Calculated properties

Formula, Symmetry, Case, Method, Result, lab value
Ba2ZrTaO6, Fm-3m, -, revTPSS, density of electronic states g(E) within roughly 0.4 eV on either side of the Fermi level 0.188 states/eV per atom, -
indium antimonide, -, "neutral O_i center, supercell size: 32 atoms, chemical potential limit: Sb-rich", LDA, energy of formation -1.36 eV, -
CoNi3Si4, Pm, "Pt_Ni center (site 1 of 3), substitution level 1/12", PBEsol, density of electronic states g(E) within roughly 0.4 eV on either side of the Fermi level 0.285 states/eV per atom, -
Mg2CdHg2S2Te3, Cm, -, SevenNet-0 (machine-learned potential), formation energy per atom -0.57 eV/atom, -
Be6P2BiAs, Fmm2, -, r2SCAN, bulk modulus B 83 GPa, -
trigonal selenium, -, "neutral O_i center, supercell of 27 atoms", HSE06@PBE, theoretical maximum bandgap in the neighbourhood of the Fermi energy 0.982 eV; theoretical E_gap (HOMO-LUMO) 0.982 eV, "undoped Se (hexagonal selenium, P3121): band gap 1.8 eV (quoted experimental value)"
NbCd3 (111) surface, Pm-3m, t_film = 7.3 Å, r2SCAN, surface energy per unit area 1.47 J/m2, -
CoNiSi2 (001) surface, P21, t_film = 17.9 Å, r2SCAN, density of electronic states g(E) within roughly 0.2 eV on either side of the Fermi level 0.440 states/eV per atom, -